Calculated properties

At the GGA-PBEsol level, monoclinic Au-Ni-Sn compound AuNi3Sn4 (space group P2/m) shows a cell volume per atom of 18.0 Å³ per atom.
At the PET-OMAD-S (machine-learned potential) level, tetragonal TaGeSi (space group I4mm) (+1.5% biaxial strain in the (001) plane) shows a cell volume per atom of 15.5 Å³ per atom.
According to GGA-PBEsol, tetragonal rutile vanadium dioxide (remark: doubtful) has a cell volume per atom of 9.6 Å³ per atom. In the lab, it shows a volume of 9.77 Å³/atom (diffraction).
At the EAM (force field) level, orthorhombic Pd-Cu compound PdCu3 (space group Pmmm) shows a cell volume per atom of 12.7 Å³ per atom. As measured, PdCu3 (P4/mmm) has a volume of 12.50 Å³/atom (diffraction).